First-principles data

Task: estimate the r²SCAN result for neodymium chromium oxide (Nd2CrO4) [I4/mmm, #139] (remark: 4f moments left out).
Answer: largest atomic magnetic moment 2.85 μ_B, saturation magnetization 0.00 T and ferromagnetic stabilization energy relative to the lowest competing magnetic order -125 meV per magnetic atom

Task: estimate the r²SCAN result for sodium europium tantalum oxide (NaEuTa2O6) [Fm-3m, #225] (remark: the magnetic order is undecided).
Answer: largest atomic magnetic moment 6.81 μ_B, saturation magnetization 0.64 T, Fermi-level spin polarization magnitude 10 % and ferromagnetic stabilization energy relative to the lowest competing magnetic order 2 meV per magnetic atom

Q: What does r²SCAN give for GdAu2Sn intermetallic [Fm-3m, #225]?
A: The largest atomic magnetic moment is 7.07 μ_B, the saturation magnetization is 0.00 T, the Fermi-level spin polarization magnitude is 0.0 % and the ferromagnetic stabilization energy relative to the lowest competing magnetic order is -13 meV per magnetic atom.

Task: estimate the r2SCAN+U+rVV10 result for CoTeO3 [Pnma, #62].
Answer: largest atomic magnetic moment 2.61 μ_B, saturation magnetization 0.00 T and ferromagnetic stabilization energy relative to the lowest competing magnetic order -13 meV per magnetic atom

Task: estimate the r²SCAN result for manganese iron indium oxide (MnFeIn2O6) [Pc, #7].
Answer: largest atomic magnetic moment 3.80 μ_B, saturation magnetization 0.00 T and ferromagnetic stabilization energy relative to the lowest competing magnetic order -86 meV per magnetic atom

Q: What does PBE+U give for bismuth chromium oxide (BiCrO3) [I-42d, #122]?
A: The largest atomic magnetic moment is 2.14 μ_B, the saturation magnetization is 0.42 T, the Fermi-level spin polarization magnitude is 82 % and the ferromagnetic stabilization energy relative to the lowest competing magnetic order is 87 meV per magnetic atom.
Experiment gives BiCrO3 (C2/c) a saturation moment per atom of 0.01 μB (in a saturating field, approximate weak net moment of antiferromagnet, below 120 K). Experiment gives BiCrO3 (C2/c) an ordered moment of 2.55 μB (for Cr, by neutron diffraction).

Task: estimate the r²SCAN result for Gd3Mg intermetallic [I4/mmm, #139].
Answer: largest atomic magnetic moment 7.78 μ_B, saturation magnetization 2.30 T, Fermi-level spin polarization magnitude 16 % and ferromagnetic stabilization energy relative to the lowest competing magnetic order 12 meV per magnetic atom

Q: What does r²SCAN give for TiTaNb intermetallic [P4/nmm, #129]?
A: The largest atomic magnetic moment is 0.74 μ_B, the saturation magnetization is 0.00 T, the Fermi-level spin polarization magnitude is 0.0 % and the ferromagnetic stabilization energy relative to the lowest competing magnetic order is -15 meV per magnetic atom.

Task: estimate the r²SCAN result for barium gadolinium oxide (Ba7Gd2O10) [R-3m, #166].
Answer: largest atomic magnetic moment 6.86 μ_B, saturation magnetization 0.00 T and ferromagnetic stabilization energy relative to the lowest competing magnetic order -3 meV per magnetic atom

Q: What does r²SCAN give for NaEuPO4 [P-3m1, #164] (remark: the magnetic order is undecided)?
A: The largest atomic magnetic moment is 6.69 μ_B, the saturation magnetization is 0.89 T and the ferromagnetic stabilization energy relative to the lowest competing magnetic order is 0.0 meV per magnetic atom.

Task: estimate the r2SCAN+U result for MnTa2O6 [P42/mnm].
Answer: largest atomic magnetic moment 4.20 μ_B, saturation magnetization 0.00 T and ferromagnetic stabilization energy relative to the lowest competing magnetic order -5 meV per magnetic atom

Task: estimate the r²SCAN result for potassium copper oxide (K4CuO4) [P-1, #2].
Answer: largest atomic magnetic moment 0.43 μ_B, saturation magnetization 0.07 T and ferromagnetic stabilization energy relative to the lowest competing magnetic order 0.0 meV per magnetic atom